Simulation summary

Compound & Space group & Functional & Remark & Formation energy [eV per atom] & observed \\
\hline
ordered W$_{0.25}$Mo$_{0.75}$Te$_{2}$ & Imm2 & LDA & doubtful: it includes the strain energy of another functional's geometry & -0.17 & - \\
HfZr3S8 & C2/c & PBE & - & -1.53 & - \\
V2MnNi & P4/mmm & r2SCAN & doubtful: it includes the strain energy of another functional's geometry & -0.05 & - \\
rock-salt indium(III) nitride & - & LDA & - & -0.03 & InN (P63mc): formation enthalpy = -4.8 kcal/mol (298 K) \\
GaBNSb & R3m & optB88-vdW & - & 0.06 & - \\
VW$_{3}$Se$_{2}$Te$_{6}$ & Pm & LDA & doubtful: it includes the strain energy of another functional's geometry & -0.28 & - \\
Mo$_{2}$TiHfSi$_{4}$ & Pm & LDA & doubtful: it includes the strain energy of another functional's geometry & -0.53 & - \\
IrZr$_{2}$ & I4/mcm & PET-MAD-S 1.6 (machine-learned potential) & - & -0.73 & - \\
CuNi & P4/nmm & PET-OMat-S (machine-learned potential) & - & 0.01 & - \\
Al$_{4}$PSb$_{2}$As & Pm & PBEsol+D3(BJ) & - & -0.21 & - \\
FeMnTa & Amm2 & PBEsol & - & -0.28 & - \\
Ga$_{5}$BP$_{6}$ & Cm & r2SCAN & - & -0.44 & - \\
PbSnBr$_{4}$ & P2/m & rev-vdW-DF2 & - & -1.07 & - \\
CdSnS2 & P4mm & LDA & - & -0.29 & - \\
CdMnTe$_{2}$ & R3m & PBE & not the ground state; doubtful: it includes the strain energy of another functional's geometry & -0.24 & - \\
CuAu$_{2}$ClBr$_{2}$ & P3m1 & PBE+D3(BJ) & - & 0.00 & - \\
CdSnZnO3 & P4mm & MACE-MPA-0 (machine-learned potential) & doubtful: it includes the strain energy of another functional's geometry & -1.12 & - \\
In$_2$GaAlS$_6$ (indium gallium aluminum sulfide) & Cm & SevenNet-0 (machine-learned potential) & - & -0.66 & - \\
InVP2I2 & No. 187 & vdW-DF-cx & - & -0.38 & - \\
alpha-quartz SiO2 & P3121 & PBEsol & - & -2.77 & formation enthalpy = -3.146 eV/atom (298.15 K, CODATA key value) \\
AgSbSn$_{2}$O$_{6}$ & R3 & optB88-vdW & doubtful: it relaxed to a cell whose proportions differ from the given one's by over 8% & -1.35 & - \\
Ti$_{3}$HfCN$_{3}$ & Amm2 & PET-OMat-S (machine-learned potential) & - & -1.58 & - \\
AlScP$_{2}$ & P4/mmm & PBEsol & - & -0.86 & - \\
Pb$_{2}$ScSbS$_{6}$ & Fm$\bar{3}$m & PET-MAD-S 1.6 (machine-learned potential) & - & -0.58 & - \\